First-principles data

Within r2SCAN, a neutral Bi-on-Te antisite (next to 2 Bi and 1 Sb) in a sheet of Bi2Sb2S3Te3 (20-atom cell) is found to have a vertical distance between the top and bottom atoms of 7.773 Å, an average nearest-neighbor outward relaxation at the defect site of -0.098 Å and a largest displacement of a host atom of 0.368 Å.
Within r2SCAN, a (110) slab of tetragonal In4MgSr5 (P4/mmm, tetragonal) (5.7 Å film) is found to have a N(E) within ~0.2 eV of E_F of 0.755 states/eV per atom.
Within SG4, a (100) slab of triclinic Cl2Li (P-1, triclinic) (17.5 Å film) is found to have a calculated band gap of 2.68 eV.
Within r2SCAN, Mn2VCo6Ge3 (Immm) is found to have an enthalpy of formation of -0.30 eV/atom.
rhombohedral AlS9Ti8 (R3m, rhombohedral) (far pair) was studied in GFN1-xTB (tight binding) (remark: doubtful: it includes the strain energy of another functional's geometry), where its pair binding energy (negative = bound) equals 0.726 eV.
A neutral Mo-site vacancy (V_Mo) in cubic MoNb3 (Fm-3m, cubic) (32-atom cell) was studied in MS-B86bl, where its N(E) within ~0.4 eV of E_F equals 1.128 states/eV per atom.
monoclinic Cu5Pt (P2/m, monoclinic) was studied in r2SCAN, where its N(E) within ~0.2 eV of E_F equals 0.290 states/eV per atom.
Within r2SCAN, a Sb-for-Co substitution (Sb_Co) (next to 3 B) in Cr23C6-type B6Co23 (1 in 23) is found to have a lattice constant a of 10.50 Å, an average distance from the dopant site to its 3 nearest neighbors of 2.354 Å and a lattice volume change on a per-atom basis of 4.060 %.
In2Ga3P4As (Cm) was studied in r²SCAN+SOC (remark: doubtful: it includes the strain energy of another functional's geometry), where its enthalpy of formation equals -0.43 eV/atom.
A Mn-for-Ti substitution (Mn_Ti) in rhombohedral Co3NiTi2 (R-3m, rhombohedral) (1 in 8) was studied in PBEsol, where its N(E) within ~0.4 eV of E_F equals 1.318 states/eV per atom, its spin polarization near E_F equals -21.15 %, its net magnetic moment of the simulation cell (spin only) equals 10.15 μB and its largest local spin magnetic moment μ_spin equals 3.217 μB.
Within PBEsol, a (001) slab of cubic BaGePt (P213, cubic) (13.5 Å film) is found to have an E_vac − E_F of 3.07 eV.
A (100) slab of orthorhombic Au3In4Sb2 (Immm, orthorhombic) (9.3 Å film) was studied in PBEsol, where its surface energy per unit area equals 0.56 J/m^2.
Within GW (G0W0 from r²SCAN), triclinic AlAsGaSb (P1, triclinic) is found to have a calculated width of the largest electronic gap close to E_F of 1.081 eV and a calculated HOMO-LUMO gap of 1.081 eV.
Within PBEsol, monoclinic Hg2S6SeZn5 (Cm, monoclinic) is found to have a calculated width of the largest electronic gap close to E_F of 0.749 eV and a calculated HOMO-LUMO gap of 0.749 eV.
Within mBEEF, the (10-10) surface of LiAuH2 (R-3m) (9.1 Å film) (remark: doubtful: it includes the strain energy of another functional's geometry) is found to have a surface energy per unit area of 0.42 J/m^2.
Within M06-SX, tetragonal Ga2GeSe (I-42d, tetragonal) (remark: doubtful) is found to have a directional harmonic mean hole mass ⟨1/m_h*⟩⁻¹ of 0.161 mₑ.
tetragonal Ge2NSc2Y2 (I4/mmm, tetragonal) was studied in r2SCAN, where its N(E) within ~0.2 eV of E_F equals 0.791 states/eV per atom.
A neutral Ga vacancy (11-fold site) in Pt6Ga8Si (R-3) (30-atom cell) was studied in r2SCAN, where its N(E) within ~0.4 eV of E_F equals 0.226 states/eV per atom.
monoclinic H6K3Sc (C2/m, monoclinic) was studied in r²SCAN+rVV10, where its enthalpy of formation equals -0.38 eV/atom.
Within HISS, a (100) slab of tetragonal Cu2Si2Yb (I4/mmm, tetragonal) (5.9 Å film) is found to have a N(E) within ~0.2 eV of E_F of 0.287 states/eV per atom.
Within HSE06, trigonal At3CsK2 (P-3m1, trigonal) is found to have a calculated band gap of 3.87 eV.
Within HSE06, a neutral Bi-site vacancy (V_Bi) (4-fold site) in orthorhombic Bi2OS2 (Cmc21, orthorhombic) (30-atom cell) is found to have a calculated width of the largest electronic gap close to E_F of 2.047 eV and a calculated HOMO-LUMO gap of 0.000 eV. Experimentally, undoped Bi2OS2 (tetragonal layered, CeOBiS2 type, P4/nmm) has a band gap of 0.99 eV (powder, diffuse reflectance).
Within r²SCAN+rVV10, a (010) slab of monoclinic AgCoLa2 (P21/m, monoclinic) (8.9 Å film) is found to have a surface energy per unit area of 0.81 J/m^2.
monoclinic Ge3SiTiW (C2, monoclinic) was studied in r2SCAN, where its N(E) within ~0.4 eV of E_F equals 0.360 states/eV per atom.